DFT results

Crystal; Space group; System; Theory; Remark; Result; lab value
Ga2B3As3Sb2; #44; -; PET-OMat-S (machine-learned potential); -; lowest optical phonon at the zone centre (negative if imaginary) 33.53 cm⁻¹; -
Li6PO5I; F-43m; +1% biaxial strain in the (001) plane; MACE-MPA-0 (machine-learned potential); -; volume 12 Å³/atom; -
RbMnBiCl6; P312; -; GGA-PBEsol; -; energy of formation -1.3 eV/atom; -
Ti3Ni2AgAl15; #8; -; HSE06; -; density of states within about 0.4 eV of the Fermi level 0.365 states/eV per atom; -
NbV4Co; #216; -; r2SCAN+rVV10; -; calculated band gap 0.0 eV; -
Ba2ScTaO6; #123; -; r²SCAN; doubtful; mean electron mass 0.47 m_e; -
MnCr2O8; #147; spins parallel; HSE06; -; largest spin moment on one atom 2.863 μB; -
C14H8Fe2N6O4S4; P-1; -; HSE06+D3; doubtful; hole mass (harmonic mean over directions) 6.173 m_e; -
MgTaBi; #129; -; SG4; doubtful: the cell is unstable against strain in DFT; "elastic constant C11 85.61 GPa; elastic constant C12 110.8 GPa; elastic constant C13 46.61 GPa; elastic constant C33 131.4 GPa; elastic constant C44 8.75 GPa"; -
Ta3Nb5; #155; -; r²SCAN; -; energy of formation 0.1 eV/atom; -
Cs4Ag2PAs; #38; -; GGA-PBEsol; -; energy of formation -0.3 eV/atom; -
KScO2; P63/mmc; at 10 GPa; r²SCAN; -; "elastic constant C33 272.5 GPa; elastic constant C44 67.36 GPa; Poisson's ratio (Hill average) 0.268; longitudinal speed of sound in a polycrystal 8.326 km/s; transverse speed of sound in a polycrystal 4.686 km/s; elastic Debye temperature 665.3 K"; -
ZnAlSbSe; #160; -; optPBE-vdW; -; "shear modulus (Hill average) 26.09 GPa; Young's modulus (Hill average) 66.25 GPa; elastic constant C11 85.28 GPa; elastic constant C12 29.17 GPa; elastic constant C13 26.16 GPa; elastic constant C33 98.13 GPa"; -
As4SO7; #2; at 6 GPa; sX-LDA; -; calculated smallest direct gap 3.195 eV; -
Mn8N; Fm-3m; -; vdW-DF-cx; doubtful; net moment 0.0 μB/atom; -
Mn2Co3Si; #65; +3% biaxial strain in the (001) plane, other dimensions held; GGA-PBEsol; -; net moment 1.5 μB/atom; -
Cs2LiRuC6N6; #225; -; r²SCAN; -; energy of formation -0.3 eV/atom; -
Hf6CoSe2; #189; +0.8% uniaxial strain along [1-100]; rVV10; -; volume 19 Å³/atom; -
hexagonal close-packed Ru; -; +0.8% biaxial strain in the (0001) plane; SCAN; -; volume 14 Å³/atom; unstrained Ru (P63/mmc): volume = 13.55 Å³/atom (diffraction)
Cu3Au-type TiPt3; -; -; HSE06; -; mean Fermi velocity 3.543 10⁵ m/s; -
KAsHf2O6; Amm2; -; r²SCAN; -; volume 14 Å³/atom; -
MnCo3Pd2Ni2; P-4m2; -; LDA; -; net moment 1.3 μB/atom; -
K2NaGeOF5; I4mm; +2.25% biaxial strain in the (110) plane; HSEsol; -; calculated band gap 5.2 eV; -
PdPt2Si4; R-3m; -; CHGNet 0.3.0 (machine-learned potential); -; volume 16 Å³/atom; -